- Ag2AlGaTe6Zn2 (P1): r2SCAN+D4 (remark: doubtful) harmonic average of the effective mass of holes over crystal directions 0.624 m_e
- Ag3ClI2 (Imm2): r2SCAN bulk elastic modulus 30 GPa
- As6B4BiGa4Sb (Pm): PET-OMAD-S (machine-learned potential) bulk elastic modulus 81 GPa
- hexagonal lithium peroxide (P63/mmc), -3% (10-10) biaxial strain: PET-MAD-S 1.6 (machine-learned potential) mean atomic volume 7.5 Å³ per atom; vs experimental value: unstrained LiO (P63/mmc): volume 8.47 Å³/atom (diffraction)
- B4Ta3 (Immm), shear strain of +3% between the [100] and [001] directions: PBEsol density of states N(E) averaged over approximately E_F ± 0.2 eV 0.258 states/eV per atom, E(ε) − E(0) 6.135 meV per atom, tangential stress 6.376 GPa
- LiAuH2S2 (Pm): GW (G0W0@PBE) calculated band gap E_g 1.68 eV
- TaPdTe4 (Cm), -1% biaxial strain in the (100) plane: r2SCAN+rVV10 unit cell dimension a 14.21 angstrom, unit-cell edge length b 3.780 angstrom, c-axis lattice parameter 6.423 angstrom, calculated density 8.336 g/cm^3, mean nearest-neighbor separation 2.706 angstrom, shortest Pd nearest-neighbour distance 2.718 angstrom
- Al2B6Zn (P6/mmm): HSE06 lowest Γ-point phonon frequency excluding acoustic modes (imaginary reported as negative) 169.2 cm⁻¹